Computed values

RbCu4S3 [No. 123], +5.4% shear strain between [110] and [001]
functional: DFT-PBE
calculated band gap: 0.00 eV

ordered FeSe0.5Te0.5 [No. 99]
functional: r2SCAN+rVV10
net moment: 1.21 μB per atom

rock-salt ZrN [Fm-3m]
functional: DFT-PBEsol
volume: 11.9 Å³ per atom
measured: volume = 11.99 Å³/atom (diffraction)

KNa3Ga6 [I4mm], at 1.5 GPa
functional: DFT-r2SCAN
change in volume: -4.402 %